1. monoclinic copper oxysulfate (Cu2O(SO4)) (space group C2/m, No. 12): B3LYP computed energy gap 3.37 eV
2. monoclinic NaSb (space group P2_1/c, No. 14): BLYP average volume per atom 32.4 Å3/atom [observed: volume = 29.80 Å³/atom (diffraction)]
3. MnAl2O4 spinel (space group Fd-3m): r²SCAN average volume per atom 9.8 Å3/atom
4. stannite copper cadmium tin selenide (space group I-42m, No. 121): BEEF-vdW formation energy per atom -0.37 eV atom⁻¹
5. orthorhombic potassium chromate (K2CrO4) (space group Pnma, No. 62): B3LYP high-frequency dielectric constant 2.52
6. GdFeO3-type barium zirconium sulfide: RPBE formation energy per atom -1.78 eV atom⁻¹
7. claudetite (arsenic(III) oxide): PBE0 computed energy gap 6.12 eV [observed: band gap = 4.0 eV (monoclinic)]
8. zinc-blende aluminum phosphide (space group F-43m, No. 216): HSE Θ_D 565 K [observed: Debye temperature = 687 K (300 K)]
9. orthorhombic LaNi12B6 (space group Cmc2_1, No. 36): GGA-PBE net magnetic moment μ 0.00 μ_B/atom
10. trigonal palladium thiophosphate (Pd3P2S8) (space group P-3m1, No. 164): revTPSS a-axis lattice constant 6.958 Å, unit cell dimension c 7.391 Å [observed: a = 6.836, c = 7.239 Å (diffraction)]
11. C15 LaIr2: r²SCAN+D4 average volume per atom 18.9 Å3/atom [observed: volume = 18.92 Å³/atom (diffraction)]
12. CsCl-type cesium iodide: r²SCAN average volume per atom 49.0 Å3/atom [observed: volume = 47.62 Å³/atom (diffraction)]